Calculated properties

Compound & Space group & Case & Functional & Remark & Result & experimental value \\
\hline
rhombohedral Al$_{7}$P$_{2}$NSb$_{4}$ & R3m, #160 & - & r2SCAN & - & D(E) averaged from about 0.4 eV below to about 0.4 eV above E$_{F}$ 0.088 states/eV per atom & - \\
orthorhombic NpBi$_{2}$ & Cmce, #64 & - & PBEsol+SOC & - & D(E) averaged from about 0.4 eV below to about 0.4 eV above E$_{F}$ 2.022 states/eV per atom; maximum site-projected spin moment 3.389 μB; largest orbital moment magnitude on any atom 3.668 μB & - \\
tetragonal FePb$_{4}$ & P4/mcc, #124 & on the lattice of FeSn4 & HSE06 & - & D(E) averaged from about 0.4 eV below to about 0.4 eV above E$_{F}$ 0.295 states/eV per atom; spin polarization P close to the Fermi level 1.91 %; maximum site-projected spin moment 2.888 μB & - \\
orthorhombic Ti$_{5}$Ru$_{6}$ & Immm, #71 & +2% biaxial strain in the (100) plane & PBEsol & - & D(E) averaged from about 0.4 eV below to about 0.4 eV above E$_{F}$ 0.714 states/eV per atom; energy difference ΔE with respect to the unstrained lattice 10.45 meV/atom; mean in-plane stress σ$_{∥}$ (positive = tensile) 5.855 GPa & - \\
trigonal NbW$_{3}$SSe$_{7}$ & P3m1, #156 & at 4.5 GPa & rev-vdW-DF2 & - & D(E) averaged from about 0.4 eV below to about 0.4 eV above E$_{F}$ 0.238 states/eV per atom & - \\
monoclinic Hf$_{4}$Zn$_{2}$Sn$_{5}$ & P2/m, #10 & - & HISS & - & D(E) averaged from about 0.4 eV below to about 0.4 eV above E$_{F}$ 0.432 states/eV per atom & - \\
orthorhombic Cu$_{2}$CoGaSe$_{4}$ & Fmm2, #42 & spins parallel & vdW-DF2 & - & D(E) averaged from about 0.4 eV below to about 0.4 eV above E$_{F}$ 0.480 states/eV per atom; spin polarization P close to the Fermi level 8.93 %; maximum site-projected spin moment 1.754 μB & - \\
C14 TiCr2 & P63/mmc & -2% biaxial strain in the (0001) plane & WC & - & D(E) averaged from about 0.4 eV below to about 0.4 eV above E$_{F}$ 0.795 states/eV per atom & - \\
monoclinic Cd$_{6}$SSe$_{2}$Te$_{3}$ & C2/m, #12 & - & PBEsol & - & D(E) averaged from about 0.4 eV below to about 0.4 eV above E$_{F}$ 0.306 states/eV per atom & - \\
Ce-Fe-In compound CeFe2In3 & No. 191 & - & LDA & doubtful & D(E) averaged from about 0.4 eV below to about 0.4 eV above E$_{F}$ 2.067 states/eV per atom; maximum site-projected spin moment 2.064 μB & - \\
tetragonal In$_{9}$SnBi$_{2}$ & P4/mmm, #123 & - & LDA & - & D(E) averaged from about 0.4 eV below to about 0.4 eV above E$_{F}$ 0.495 states/eV per atom & - \\
monoclinic MnFe$_{3}$N$_{4}$ & Pc, #7 & - & vdW-DF-cx & - & D(E) averaged from about 0.4 eV below to about 0.4 eV above E$_{F}$ 0.731 states/eV per atom & - \\
orthorhombic Hf$_{4}$Au$_{4}$BiSb$_{3}$ & Fmm2, #42 & - & rVV10 & - & D(E) averaged from about 0.4 eV below to about 0.4 eV above E$_{F}$ 0.558 states/eV per atom & - \\
δ-dinickel silicide & - & -1% uniaxial strain along [010] & r²SCAN+rVV10 & - & D(E) averaged from about 0.4 eV below to about 0.4 eV above E$_{F}$ 0.387 states/eV per atom; energy difference ΔE with respect to the unstrained lattice 0.732 meV/atom; uniaxial stress (tension positive) -2.528 GPa & - \\
TiNb3S8 & P-3m1 & -3% biaxial strain in the (0001) plane, other dimensions held & GFN1-xTB (tight binding) & doubtful: it relaxed to a cell whose proportions differ from the given one's by over 8% & D(E) averaged from about 0.4 eV below to about 0.4 eV above E$_{F}$ 0.915 states/eV per atom; energy difference ΔE with respect to the unstrained lattice 12.02 meV/atom; mean in-plane stress σ$_{∥}$ (positive = tensile) -4.816 GPa & - \\
monoclinic ordered TaTe$_{1.75}$S$_{0.25}$ & Pm, #6 & +3% biaxial strain in the (001) plane & optB88-vdW & - & D(E) averaged from about 0.4 eV below to about 0.4 eV above E$_{F}$ 0.566 states/eV per atom & - \\
rhombohedral CoAg & R$\bar{3}$m, #166 & spins ferromagnetic & PBEsol & - & D(E) averaged from about 0.4 eV below to about 0.4 eV above E$_{F}$ 1.140 states/eV per atom; spin polarization P close to the Fermi level -74.20 %; maximum site-projected spin moment 1.756 μB & - \\
cubic UGe$_{3}$ & Pm$\bar{3}$m, #221 & - & PBEsol & - & D(E) averaged from about 0.4 eV below to about 0.4 eV above E$_{F}$ 1.112 states/eV per atom; highest Γ-point phonon frequency of the simulation cell 209.2 cm⁻¹ & - \\
trigonal chromium sesquiselenide (Cr$_{2}$Se$_{3}$) & P$\bar{3}$1c, #163 & - & PBEsol & - & D(E) averaged from about 0.4 eV below to about 0.4 eV above E$_{F}$ 0.365 states/eV per atom; spin polarization P close to the Fermi level 71.24 %; maximum site-projected spin moment 2.990 μB & Cr2Se3 (R-3): ordered moment 2.6 μB (for Cr, 6.5 K, quoted from the magnetic structure study of Adachi et al.) \\
cubic La$_{3}$Cu$_{4}$Sn$_{4}$ & I$\bar{4}$3m, #217 & - & r²SCAN+rVV10 & - & D(E) averaged from about 0.4 eV below to about 0.4 eV above E$_{F}$ 0.574 states/eV per atom & - \\
SrCaSe4 & P4/mmm & - & PBEsol & - & D(E) averaged from about 0.4 eV below to about 0.4 eV above E$_{F}$ 0.362 states/eV per atom; energy relative to the ordered C2/m structure 7.006 meV/atom & - \\
TaSeS & R3m & R3m order with 30% unlike pairs & mBEEF & - & D(E) averaged from about 0.4 eV below to about 0.4 eV above E$_{F}$ 0.627 states/eV per atom & - \\
In2B4PSb5 & P3m1 & - & PBEsol & - & D(E) averaged from about 0.4 eV below to about 0.4 eV above E$_{F}$ 0.323 states/eV per atom & - \\
orthorhombic MnFeCo$_{2}$Ge$_{2}$ & Pmc2$_{1}$, #26 & - & PBEsol & - & D(E) averaged from about 0.4 eV below to about 0.4 eV above E$_{F}$ 0.829 states/eV per atom; spin polarization P close to the Fermi level -38.99 %; maximum site-projected spin moment 2.951 μB & - \\
tetragonal ScAgIn$_{2}$ & P4/mmm, #123 & P4/mmm order with 33% unlike pairs & r2SCAN & - & D(E) averaged from about 0.4 eV below to about 0.4 eV above E$_{F}$ 0.524 states/eV per atom & - \\
rhombohedral Pb$_{2}$Si$_{5}$C$_{5}$Sn$_{2}$ & R3m, #160 & - & rMS-RPBEl & - & D(E) averaged from about 0.4 eV below to about 0.4 eV above E$_{F}$ 0.230 states/eV per atom & - \\
monoclinic In$_{6}$S$_{2}$Se$_{2}$Te$_{5}$ & C2/m, #12 & on the lattice of Sb6S2Se2Te5 & rev-vdW-DF2 & - & D(E) averaged from about 0.4 eV below to about 0.4 eV above E$_{F}$ 0.309 states/eV per atom & - \\
orthorhombic Pt$_{2}$CoPdNi$_{4}$Si$_{4}$ & Fmm2, #42 & - & HSEsol & - & D(E) averaged from about 0.4 eV below to about 0.4 eV above E$_{F}$ 0.237 states/eV per atom & - \\
Li14MnCuO9 & P3 & +3% biaxial strain in the (0001) plane & PBEsol & - & D(E) averaged from about 0.4 eV below to about 0.4 eV above E$_{F}$ 0.390 states/eV per atom; spin polarization P close to the Fermi level 51.79 %; maximum site-projected spin moment 3.243 μB; energy difference ΔE with respect to the unstrained lattice 6.794 meV/atom; mean in-plane stress σ$_{∥}$ (positive = tensile) 4.072 GPa & - \\
rhombohedral BaPb$_{3}$ & R$\bar{3}$m, #166 & +1.6% biaxial strain in the (0001) plane & PBEsol & - & D(E) averaged from about 0.4 eV below to about 0.4 eV above E$_{F}$ 0.501 states/eV per atom; energy difference ΔE with respect to the unstrained lattice 3.214 meV/atom; mean in-plane stress σ$_{∥}$ (positive = tensile) 0.998 GPa & - \\
Cr2Al9 & P21/c & - & r2SCAN & - & D(E) averaged from about 0.4 eV below to about 0.4 eV above E$_{F}$ 0.372 states/eV per atom; spin polarization P close to the Fermi level -53.34 %; maximum site-projected spin moment 1.669 μB & - \\
Zr2Fe8SiGe3 & Amm2 & spins ferromagnetic & LDA & - & D(E) averaged from about 0.4 eV below to about 0.4 eV above E$_{F}$ 1.117 states/eV per atom; spin polarization P close to the Fermi level -1.55 %; maximum site-projected spin moment 1.468 μB & - \\